DFT results

## K₃AsSe₄ (No. 161)
HSE06 results
calculated band gap Eg: 2.07 eV

## AlGe₁₄VO₃₂ (No. 65)
r2SCAN+rVV10 results
mass density: 6.01 g/cm³
energy relative to the most stable decomposition products: 9 meV per atom
atomisation energy per atom: 5.28 eV atom⁻¹

## LaRhP (No. 109)
r2SCAN+rVV10 results
net magnetization: 0.00 μB/atom

## LiAgF₆ (No. 148)
HSE06 results
calculated band gap Eg: 3.36 eV

## ScPtZn (No. 62)
r2SCAN results
volume per atom: 17.2 Å3/atom

## AuPS4 (I-4)
optB86b-vdW results
volume per atom: 21.5 Å3/atom
measured: AuPS4 (P-1): volume = 26.50 Å³/atom (diffraction)

## Ba₂Pd₂Pb (No. 15)
r2SCAN results
volume per atom: 28.8 Å3/atom

## Rh(100) exposed to Pd at a flux of 0.02 ML/s at 418 K
PBE results
adatom diffusion barrier on a flat terrace: 0.725 eV

## InBO2 (Cmc21)
HSE06 results
calculated band gap Eg: 1.76 eV

## Na₃TbCl₆ (No. 14)
r2SCAN+rVV10 results
formation energy: -2.37 eV atom⁻¹

## sulvanite-type Cu3NbTe4 (P-43m)
r2SCANh results
volume per atom: 26.7 Å3/atom

## MoC electrode on 2.8-nm-thick HfO₂ and 0.7-nm-thick SiO₂ with 1 aluminum atom(s) in the capping plane, 3 oxygen-plane and 4 contact-plane sites unoccupied, and 3 nitrogen atom(s) in the second plane
Tsu-Esaki tunnelling with the PBEsol/HSE06 barrier and PBEsol band mass results
decimal logarithm of the gate-oxide leakage current density: -9.60 A/cm²

## NdNiSn (No. 62)
r2SCAN results
remark: 4f moments left out
net magnetization: 0.00 μB/atom
measured: saturation moment per atom = 0.64 μB (single crystal, in a saturating field, along b, 2 K, SQUID magnetometry)

## 10^16.5 cm⁻³ Cd-doped GaSe from growth at 900 °C and anion share 0
r2SCAN results
remark: an upper limit
log10 p (cm^-3): 0.0000

## CsYZnTe₃ (No. 63)
HSE06 results
calculated band gap Eg: 2.11 eV

## Th2N3H (P3m1)
r2SCAN+rVV10 results
net magnetization: 0.00 μB/atom

## ThAu₂Ga₂ (No. 139)
PBE results
formation energy: -0.56 eV atom⁻¹

## BaSnF4 (P4/nmm)
r2SCAN results
formation energy: -3.34 eV atom⁻¹

## LiZnVO4 (Cmcm)
HSE06 results
calculated minimum direct energy gap: 4.64 eV

## (2/3 ML H + 1/3 ML I)/Si(111) under an applied strain of −2.5%
PBEsol results
grafting energy: -0.271 eV per site

## orthorhombic GeS(100) (No. 62)
r2SCAN+rVV10 results
ionisation energy IE at the slab's level of DFT: 4.96 eV
EA (slab functional): 3.68 eV
measured: GeS (Pnma): electron affinity = 4.11 eV (photoemission ionisation energy minus band gap); GeS (orthorhombic (GeS-type, Pnma)): ionisation energy = 5.7 eV (photoemission)

## Ca₃La₈N₉H₂(401) (No. 12)
r2SCAN+rVV10 results
WF: 2.25 eV

## WSe2, doped with 10^17.1 cm⁻³ Nb, grown at 1100 °C with anion share 0.3 and 10^−3.5 bar of hydrogen, annealed at 425 °C
r2SCAN results
log10 p (cm^-3): 17.02
acceptor level above the valence band maximum: 0.0823 eV
log₁₀ of the solubility C_sol in cm⁻³: 21.08
supersaturation in energy terms: -1.66 eV

## LaPd₂ (No. 227)
r2SCAN results
mass density: 9.74 g/cm³
energy relative to the most stable decomposition products: 59 meV per atom
atomisation energy per atom: 4.84 eV atom⁻¹
electronic DOS g(EF): 0.41 per eV per atom